First-principles data

Q: What does DFT (PBEsol) give for GeSiC2 (No. 160) (+0.5% biaxial strain parallel to (11-20))?
A: The cell length a is 3.166 Å, the lattice parameter c is 15.54 Å, the theoretical density is 4.623 g/cc, the avg. NN distance rNN is 1.910 Å, the shortest Ge–X distance (X in the first shell) is 1.951 Å and the distance from germanium to the furthest atom in its first coordination sphere is 1.997 Å.

Task: estimate the MACE-MPA-0+D3(BJ) (machine-learned potential) result for InAlO3 (R3m).
Answer: lowest Γ-point phonon frequency excluding acoustic modes (imaginary reported as negative) 56.27 cm-1

Task: estimate the DFT (PBE) result for a 2D slab of zirconium disulfide.
Answer: electron affinity 5.33 eV

Q: What does DFT (PBEsol) give for SnNiCu2 (No. 225)?
A: The V/N is 13.4 A^3/atom.
Experimentally, it has a volume of 13.26 Å³/atom (diffraction).